{"compound": "rhombohedral BaHfO2(11-20) slab", "space_group": "R3m", "system": "7.3 Å slab", "method": "LDA", "electron work function [eV]": 1.41}
{"compound": "MgSc2Al", "space_group": "Fm-3m", "system": "(110) surface, 9.7 Å film", "method": "PBE", "electron work function [eV]": 4.03}
{"compound": "Mn2ZnAl", "space_group": "P4/mmm", "system": "(110) surface, 3.8 Å film", "method": "PBEsol", "electron work function [eV]": 4.44}
{"compound": "orthorhombic TiGeSi(010) slab", "space_group": "Imm2", "system": "7.0 Å slab", "method": "LDA", "electron work function [eV]": 4.53}
{"compound": "NbWMo", "space_group": "Fmm2", "system": "(010) surface, 9.0 Å film", "method": "LDA", "electron work function [eV]": 4.84}
{"compound": "Mn2AlB2 MAB phase(100) slab", "system": "7.2 Å slab", "method": "PBE", "electron work function [eV]": 4.48}
{"compound": "BaAl4", "system": "(100) film, about 9 Å thick, with Pb for the outermost Al", "method": "r2SCAN+D3(BJ)", "electron work function [eV]": 3.46}
{"compound": "MnP-type CrP(100) slab", "system": "8.0 Å slab", "method": "PBE", "remark": "doubtful", "electron work function [eV]": 4.91}
{"compound": "rhombohedral KBiS2(10-10) slab", "space_group": "R-3m", "system": "3.6 Å slab", "method": "PBE", "electron work function [eV]": 3.94}
{"compound": "rock-salt TaC(001) slab", "system": "17.9 Å slab", "experiment": "work function 4.3 eV ((001) face, experiment quoted from Aizawa)", "method": "LDA", "electron work function [eV]": 3.81}
{"compound": "tetragonal Li2MnCoAs2(001) slab", "space_group": "P-4m2", "system": "18.7 Å slab", "method": "PBE", "remark": "doubtful", "electron work function [eV]": 2.86}
{"compound": "monoclinic TiMo2S4(010) slab", "space_group": "C2/m", "system": "6.3 Å slab", "method": "LDA", "electron work function [eV]": 4.98}
{"compound": "rhombohedral Li2Ag(11-20) slab", "space_group": "R3m", "system": "7.4 Å slab", "method": "PBE", "electron work function [eV]": 2.85}
{"compound": "tetragonal Ti3CN2(001) slab", "space_group": "I4/mmm", "system": "6.4 Å slab", "method": "LDA", "electron work function [eV]": 3.39}
{"compound": "orthorhombic NdLaTe6", "space_group": "Amm2", "system": "isolated sheet, 1 ML", "method": "PBE+D3(BJ)", "remark": "doubtful", "electron work function [eV]": 4.86}
{"compound": "clinosafflorite (CoAs2)", "system": "(001) face, 5.3 Å slab", "method": "rVV10", "electron work function [eV]": 4.66}
{"compound": "Ga4Te2SeS", "system": "Ge dopant on a Ga site (next to 1 Ga, 1 S and 2 Te) in a sheet, dopant: Ge, 25%", "method": "rSCAN", "electron work function [eV]": 3.97}
{"compound": "tetragonal SnSi2CGe2(100) slab", "space_group": "I-4m2", "system": "3.7 Å slab", "method": "PBEsol", "remark": "doubtful", "electron work function [eV]": 4.15}
{"compound": "1T-TiSe2", "space_group": "P-3m1", "system": "sheet, 2 layers", "method": "rev-vdW-DF2", "electron work function [eV]": 5.53}
{"compound": "orthorhombic TaNbN2(100) slab", "space_group": "Imm2", "system": "4.4 Å slab", "method": "PBEsol", "electron work function [eV]": 4.04}
{"compound": "cubic CuNi3(111) slab", "space_group": "Pm-3m", "system": "10.1 Å slab", "method": "PBE", "electron work function [eV]": 4.97}
{"compound": "rhombohedral In2NSb(11-20) slab", "space_group": "R3m", "system": "5.8 Å slab", "method": "RPBE", "remark": "doubtful", "electron work function [eV]": 4.19}
{"compound": "trigonal Au5CuSn6(10-10) slab", "space_group": "P-3m1", "system": "11.2 Å slab", "method": "r2SCAN", "electron work function [eV]": 4.46}
{"compound": "rhombohedral TiTaC2(11-20) slab", "space_group": "R-3m", "system": "6.2 Å slab", "method": "r2SCAN", "electron work function [eV]": 3.94}